Computed values

Al₂NP (space group R3m), (11-20) surface plane, slab thickness = 5.2 Å by PBEsol+D3(BJ) -> theoretical smallest direct gap 0.773 eV
BSbO₄ (space group I-4), (100) surface plane, slab thickness = 9.6 Å by HSE06@PBE -> theoretical smallest direct gap 4.592 eV
wurtzite SiGe (space group P63mc) by HSE06@PBE -> theoretical smallest direct gap 0.935 eV
zirconium(IV) oxide (space group Pca2₁) by HSE06@PBE -> theoretical smallest direct gap 6.024 eV; vs experiment: ZrO2 (monoclinic, P21/c): smallest direct gap 5.3 eV (electron energy loss spectroscopy)
Bi₂Te₂Se (space group R-3m), two-dimensional crystal, 3 ML by PBE+D3(BJ) -> theoretical smallest direct gap 0.380 eV; vs experiment: bulk Bi2Te2Se (R-3m): band gap 0.3 eV
KSbSe₂ (space group P2/c), (001) surface plane, slab thickness = 6.3 Å by DFT-LDA -> theoretical smallest direct gap 1.012 eV
lithium gallium disulfide, slab cut parallel to the (11-20) plane, ~8 Å thick, indexed on the ordered crystal's axes by PBE0@PBE -> theoretical smallest direct gap 3.962 eV
indium monophosphide, (110) surface plane, slab thickness = 4.2 Å by HSE06@PBE -> theoretical smallest direct gap 2.508 eV; vs experiment: bulk InP (sphalerite, F-43m): band gap 1.35 eV (at Γ)
ordered GeSe₀.₅Te₀.₅ (space group P2₁/m), two-dimensional crystal, 1L nanosheet by HSE06@PBE -> theoretical smallest direct gap 1.429 eV
cadmium hafnate (space group C2/m), (001) surface plane, slab thickness = 21.2 Å by DFT (r2SCAN) -> theoretical smallest direct gap 3.019 eV
Li₄NCl (space group R-3m), (11-20) surface plane, slab thickness = 5.4 Å by DFT-LDA -> theoretical smallest direct gap 1.453 eV
Hg₂Mg₃S₄Se (space group R3m), (11-20) surface plane, slab thickness = 8.2 Å by hybrid DFT (HSE06) -> theoretical smallest direct gap 2.449 eV
Te₂Se (space group C2), (100) surface plane, slab thickness = 14.4 Å by DFT (PBEsol) -> theoretical smallest direct gap 0.463 eV
cadmium(II) telluride by HSE06@PBE -> theoretical smallest direct gap 1.558 eV; vs experiment: band gap 1.5 eV (zinc blende)
tetragonal germanium disulphide (space group I-42d), (110) surface plane, slab thickness = 9.8 Å by DFT (PBEsol) -> theoretical smallest direct gap 1.963 eV
MgZn₂S₃, slab cut parallel to the (010) plane, ~12 Å thick ({110} of the parent cubic lattice), outermost S replaced by Te by PBE0@PBE -> theoretical smallest direct gap 2.782 eV
polar orthorhombic hafnium(IV) oxide (space group Pca2₁) by HSEsol -> theoretical smallest direct gap 6.181 eV; vs experiment: HfO2 (monoclinic, P21/c): smallest direct gap 5.61 eV (powder, 300 K, diffuse reflectance)
CdCl2-type CdBr2 (space group R-3m) by HSEsol -> theoretical smallest direct gap 4.064 eV; vs experiment: band gap 4.5 eV
YScN₂ (space group P4/mmm), (110) surface plane, slab thickness = 4.7 Å by DFT-LDA -> theoretical smallest direct gap 0.242 eV
InGa2PAs2 (space group P3m1) by hybrid DFT (HSE06) -> theoretical smallest direct gap 0.922 eV
SrCd2P2 (space group P-3m1), (0001) surface, 22.0 Å film by HSE06@PBE -> theoretical smallest direct gap 1.377 eV; vs experiment: SrCd2P2 (P-3m1): band gap 1.29 eV (a direct gap, at 298 K, by photoluminescence, on a powder)
theta-aluminum(III) oxide (space group C2/m), (001) surface plane, slab thickness = 10.9 Å by DFT-LDA -> theoretical smallest direct gap 2.743 eV; vs experiment: bulk Al2O3 (hR10, R-3c): band gap 8.7 eV (ceramic, >99% purity)
β-Sn3N4 (space group P63/m), (0001) surface, 3.4 Å film by DFT (PBEsol) -> theoretical smallest direct gap 1.362 eV; vs experiment: bulk Sn3N4 (γ, spinel, Fd-3m): band gap 1.55 eV
ordered Mg₀.₅Zn₀.₅O (space group P3m1), (11-20) surface plane, slab thickness = 4.9 Å by HSE06@PBE -> theoretical smallest direct gap 3.872 eV; vs experiment: Mg0.5Zn0.5O (alloy, P63mc): band gap 4.5 eV (film)